DFT results

| Crystal | Symmetry | Case | Functional | Volume [Å³ per atom] | expt. |
|---|---|---|---|---|---|
| cubic LiVPtZn | No. 216 | - | r2SCAN+rVV10 | 13.2 | - |
| C8H8Br4 | P21/c | - | rVV10 | 13.0 | volume 13.40 Å³/atom (173 K, diffraction) |
| tetragonal Sr$_2$CuPd$_3$P$_4$ | No. 115 | +1.5% (001) biaxial strain | PBEsol | 17.7 | - |
| orthorhombic MnRhIr$_6$ | No. 69 | - | PBEsol | 13.7 | - |
| rhombohedral Ti$_5$Ga$_2$N$_3$ | No. 166 | - | PET-OMat-S (machine-learned potential) | 12.5 | - |
| monoclinic CaNb$_2$Se$_6$ | No. 12 | - | LDA | 26.3 | - |
| In2Al4PSb5 | Cm | -1.2% biaxial strain in the (001) plane | PBEsol | 28.9 | - |
| YbCuIn2 | Cmcm | - | PBEsol | 21.0 | - |
| rhombohedral Ti$_3$Nb$_3$Pd$_2$ | No. 155 | - | PBEsol | 16.1 | - |
| Bi6Se4S2Te3 | Cm | - | rev-vdW-DF2 | 30.2 | - |
| monoclinic Pb$_6$CdSnSe$_8$ | No. 10 | - | PBEsol | 27.2 | - |
| tetragonal Ba$_2$Sc$_2$O$_5$ | No. 123 | - | PBEsol | 15.4 | - |